Simulation summary

| compound | symmetry | case | method | remark | result | experiment |
|---|---|---|---|---|---|---|
| IrSi | P213 | - | CHGNet 0.3.0 (machine-learned potential) | without LO-TO splitting | top optical phonon 215 cm⁻¹ | - |
| Sn2PtS4Se2 | P3m1 | at 4 GPa | optB88-vdW | - | volume 21.1 Å³ per atom | - |
| Sr₄SiIBr₃ | P4̄3m, No. 215 | - | PET-OMat-S (machine-learned potential) | without LO-TO splitting | top optical phonon 214 cm⁻¹ | - |
| GaAl2N3 | P3m1 | +3% uniaxial strain along [0001] | HSE06@PBE | - | calculated smallest direct gap 4.013 eV | GaAl2N3 (alloy, P63mc): band gap 4.87 eV (film, optical transmittance and reflectance) |
| PbSnF₂Br₂ | P4mm, No. 99 | cell parameters taken from PbSnF₂Cl₂ | r²SCAN | - | mean distance to the nearest neighbour 2.672 Å; mean distance from the Br site to its 13 nearest neighbours 3.313 Å | - |
| tetragonal WSi2 | I4/mmm | -0.75% biaxial strain in the (100) plane | PET-OMat-S (machine-learned potential) | - | volume 13.5 Å³ per atom | unstrained WSi2 (I4/mmm): volume 13.48 Å³/atom (diffraction) |
| Nb₂O₅ (niobium(V) oxide) | Pmmn, No. 59 | - | vdW-DF-cx | - | calculated band gap 2.04 eV | Nb2O5 (Pbam): band gap 3.35 eV (powder, diffuse reflectance) |
| L10 VIr | - | under biaxial strain of +1.5% in the (001) plane | PET-OMat-S (machine-learned potential) | - | lowest optical phonon at the zone centre (negative if imaginary) 152.0 cm⁻¹ | - |
| TiFeTe₄ | P2/m, No. 10 | under biaxial strain of -3% in the (100) plane | rVV10 | - | volume 26.0 Å³ per atom | - |
| InNiPdSn | P3m1, No. 156 | - | revPBE | - | volume 21.4 Å³ per atom | - |
| ordered MgS₀.₇₅Te₀.₂₅ | P3m1, No. 156 | - | PBEsol | - | energy of formation -1.23 eV per atom | - |
| B3 zinc(II) oxide | - | - | HSE06 | - | calculated smallest direct gap 2.386 eV | band gap 3.27 eV (zinc blende) |
| YNi5 | P6/mmm | +1% biaxial strain in the (0001) plane | PBEsol | - | net moment 0.23 μB per atom | - |
| Sm₂FeGe₃ | P6/mmm, No. 191 | - | PBE | - | energy of formation -0.61 eV per atom | - |
| AgCuS₂ | P2₁/c, No. 14 | under biaxial strain of +1.5% in the (001) plane | PBE | - | calculated band gap 0.00 eV | - |
| LaLuAl₂O₆ | I4̄2m, No. 121 | - | PBEsol | - | density 7.459 g/cm³; mean distance to the nearest neighbour 1.987 Å; lattice constant a 5.242 Å; lattice constant c 7.516 Å | - |
| Zn₂AsBr | R3m, No. 160 | [112̄0] axis strained uniaxially by +1.5% | r²SCAN | - | energy relative to the unstrained cell 1.078 meV/atom; uniaxial stress, positive in tension 0.925 GPa | - |
| ordered ZnTe₀.₂₅Se₀.₇₅ | P4̄3m, No. 215 | - | PBE | - | volume 24.9 Å³ per atom | - |
| rhombohedral BFO | R3c, No. 161 | under biaxial strain of +2% in the (0001) plane | PBEsol | - | net moment 0.00 μB per atom | BiFeO3 (perovskite): saturation moment per atom 0.01 μB (in a saturating field, 5 K, weak ferromagnetism of canted antiferromagnet, epitaxial film, SQUID magnetometry) |
| TaMoSSe₃ | P3m1, No. 156 | - | PBE+D3(BJ) | - | energy of formation -0.80 eV per atom | - |
| MoVSe₄ | P6̄m2, No. 187 | - | r²SCAN | doubtful: it includes the strain energy of another functional's geometry | energy of formation -0.77 eV per atom | - |
| Hf4Zr2CS5 | Cm | - | MACE-MPA-0 (machine-learned potential) | doubtful: this method may have relaxed the cell to another structure than the given one | volume 17.0 Å³ per atom | - |
| Fe₄N (tetrairon nitride) | P4̄3m, No. 215 | - | MACE-MPA-0 (machine-learned potential) | - | volume 10.9 Å³ per atom | volume 10.89 Å³/atom (diffraction) |
| CoPd | P4/mmm | -1% biaxial strain in the (001) plane | MACE-MPA-0 (machine-learned potential) | - | volume 13.3 Å³ per atom | - |
| LiSbBr4 | - | sheet | PBEsol | - | mean distance to the nearest neighbour 2.756 Å; height between the outermost atoms 3.308 Å; lattice constant a 3.975 Å; lattice constant b 6.855 Å; mean distance from the Li site to its 6 nearest neighbours 2.750 Å | - |
| OsRhAl₂ | Fm3̄m, No. 225 | - | optB86b-vdW | - | bulk modulus 225 GPa | - |
| defect chalcopyrite zinc aluminum selenide | - | under uniaxial strain of -3% in the [001] direction, other dimensions fixed | r²SCAN | - | lowest optical phonon at the zone centre (negative if imaginary) 86.43 cm⁻¹ | - |
| CdTiO3 | R-3 | on the lattice of MgTiO3 | PBE | doubtful | calculated band gap 3.22 eV | CdTiO3 (R-3): band gap 4.03 eV (film, 174.85 nm, UV-Vis transmission) |
| Nb₃Fe₂Ga₆ | Pmmn, No. 59 | - | PBE | - | lattice constant a 5.211 Å; lattice constant b 8.515 Å; lattice constant c 7.614 Å | - |
| ScNbO4 | Cmc21 | - | r²SCAN | doubtful: it includes the strain energy of another functional's geometry | energy of formation -3.16 eV per atom | - |
| Li₂PdC₂ | P3̄m1, No. 164 | - | PBEsol | - | calculated band gap 0.00 eV | - |
| Ga₂Al₂GeO₈ | Cm, No. 8 | [001] axis strained uniaxially by +2% | PBEsol | - | longest distance from O to its first shell of neighbours 2.090 Å; mean transverse strain -0.691 % | - |